Calculated properties

According to PBEsol, GaIn6P7 [R3m] has a density of 4.695 g/cc, an average nearest-neighbor distance of 2.502 Å, a cell length a of 4.113 Å, a c of 70.63 Å and an average distance from the In site to its 4 nearest neighbors of 2.534 Å. At the PBEsol level, Mg4Cu4S5Se3 [R3m] shows a density of 3.752 g/cc, an average nearest-neighbor distance of 2.336 Å, a cell length a of 3.856 Å, a c of 77.19 Å and an average distance from the Cu site to its 4 nearest neighbors of 2.308 Å. At the PBEsol level, Mn3Ir3Sn2 [P4mm] shows a density of 13.75 g/cc, an average nearest-neighbor distance of 2.660 Å, a cell length a of 3.956 Å, a c of 7.555 Å and an average distance from the Ir site to its 12 nearest neighbors of 2.773 Å. According to LDA, LiPbAlAs2 [Pmmm] has a density of 5.345 g/cc, an average nearest-neighbor distance of 2.608 Å, a cell length a of 3.697 Å, a b-axis length of 4.612 Å, a c of 7.124 Å and an average distance from the Li site to its 4 nearest neighbors of 2.663 Å. According to r²SCAN+rVV10, SnSiC2 [P-6m2] has a density of 4.163 g/cc, an average nearest-neighbor distance of 1.945 Å, a cell length a of 3.368 Å, a c of 6.934 Å and an average distance from the Sn site to its 3 nearest neighbors of 1.945 Å. According to r²SCAN, InAlO3 [C2/m] has a density of 5.792 g/cc, an average nearest-neighbor distance of 1.924 Å, a cell length a of 11.18 Å, a b-axis length of 3.050 Å, a c of 6.588 Å and a lattice parameter β (conventional cell) of 104.3 °. According to PBE, HfZr2TiN4 [P4mm] has a density of 8.403 g/cc, an average nearest-neighbor distance of 2.196 Å, a cell length a of 3.193 Å, a c of 9.008 Å and an average distance from the Ti site to its 6 nearest neighbors of 2.235 Å. According to PBEsol, ilmenite LiNbO3 has a density of 4.456 g/cc, an average nearest-neighbor distance of 1.936 Å, a cell length a of 5.193 Å, a c of 14.16 Å and an average distance from the Nb site to its 6 nearest neighbors of 2.002 Å. As measured, LiNbO3 (R-3) has a = 5.212, c = 14.356 Å (powder, Powder X-ray Rietveld refinement). As measured, LiNbO3 (ilmenite, R3c) has a density of 4.628 g/cm³ (single crystal).